Calculated properties

Hf2TaS2Se4, nanosheet, biaxial strain ε∥ = +0.75% by GGA-PBEsol => electronic DOS in a window of about ±0.2 eV centered on the Fermi energy 0.315 states/eV per atom, total energy per atom referenced to zero strain 1.198 meV/atom, mean in-plane 2D stress (positive = tensile) 0.702 N/m
KCd4As3 (space group R-3m, no. 166) by r²SCAN => V/N 26.4 Å³/atom; vs experiment: volume 25.91 Å³/atom (200 K, diffraction)